- LuBeAsTe [P3m1], temperature: 300: r2SCAN max. principal κ_L (300 K, BTE, r2SCAN) 9.04 W/m·K, lattice contribution to the thermal conductivity at 300 K (directional average, single isotope per element, r2SCAN + BTE) 8.92 W/m·K, four-phonon (4ph) share of scattering among the phonons responsible for heat transport at 300 K from the Peierls–Boltzmann equation in r2SCAN 6.6 %, Λ_50 at 300 K (phonon BTE, r2SCAN) 70.2 nm, a-axis lattice thermal conductivity at 300 K (r2SCAN, phonon BTE) 9.04 W/m·K, component of the lattice thermal conductivity tensor along b at 300 K (DFT-r2SCAN, BTE) 9.04 W/m·K
- cubic pyrochlore calcium pyrotantalate: HSE06 atomic volume 12.9 Å³ per atom; vs experiment: volume = 12.67 Å³/atom (diffraction)
- Cd2AsP [P21/c], temperature: 300: r²SCAN+rVV10 max. principal κ_L (300 K, BTE, r2SCAN) 1.55 W/m·K, lattice contribution to the thermal conductivity at 300 K (directional average, single isotope per element, r2SCAN + BTE) 1.32 W/m·K, four-phonon (4ph) share of scattering among the phonons responsible for heat transport at 300 K from the Peierls–Boltzmann equation in r2SCAN 17.9 %, Λ_50 at 300 K (phonon BTE, r2SCAN) 32.9 nm, a-axis lattice thermal conductivity at 300 K (r2SCAN, phonon BTE) 1.09 W/m·K, component of the lattice thermal conductivity tensor along b at 300 K (DFT-r2SCAN, BTE) 1.30 W/m·K
- MgScGaTiO₆ [R3]: r2SCAN enthalpy of formation -3.07 eV/atom